{"formula": "AlNbRu", "sg": "Cmcm, No. 63", "case": "fixed ZrRuAl cell", "xc": "TM", "density of states within about 0.2 eV of the Fermi level [states/eV per atom]": 0.577}
{"formula": "InGaAl2N4", "sg": "R-3m", "xc": "DFT (PBEsol)", "volume [Å³ per atom]": 10}
{"formula": "C3NbZr2", "sg": "I4/mmm, No. 139", "xc": "r2SCAN meta-GGA", "volume [Å³ per atom]": 12}
{"formula": "Sr2Cu", "sg": "I4/mcm", "xc": "PET-MAD-S 1.6 (machine-learned potential)", "formation energy [eV per atom]": 0.1}
{"formula": "2H-WS2", "sg": "P63/mmc", "measured": "thermal conductivity 53 W/(m K) (bilayer), thermal conductivity 124 W/(m K) (in the basal plane, 295 K), thermal conductivity 2.9 W/(m K) (along c, 295 K, frequency-domain thermoreflectance)", "xc": "rev-vdW-DF2", "lowest optical phonon at the zone centre (negative if imaginary) [cm⁻¹]": 26.43, "mean lattice thermal conductivity at 300 K [W/(m K)]": 126.0, "lattice thermal conductivity across the c axis at 300 K [W/(m K)]": 187.5, "lattice thermal conductivity along the c axis at 300 K [W/(m K)]": 2.954, "mean lattice thermal conductivity at 300 K with a single isotope of each element [W/(m K)]": 176.2}
{"formula": "GaIn3S3Se", "sg": "Pm, No. 6", "case": "biaxially strained by -1% in the (001) plane", "xc": "HISS+SOC", "volume [Å³ per atom]": 25}
{"formula": "HKSe", "sg": "R3m, No. 160", "xc": "r2SCAN meta-GGA", "elastic constant C13 [GPa]": 9.75, "elastic constant C33 [GPa]": 18.48, "elastic constant C44 [GPa]": 10.96, "Poisson's ratio (Hill average)": 0.318, "longitudinal speed of sound in a polycrystal [km/s]": 2.972, "transverse speed of sound in a polycrystal [km/s]": 1.534}
{"formula": "F6Tl2V", "sg": "Fm-3m, No. 225", "case": "-0.8% strain applied along the [111] axis", "xc": "optB88-vdW", "calculated band gap [eV]": 0.0}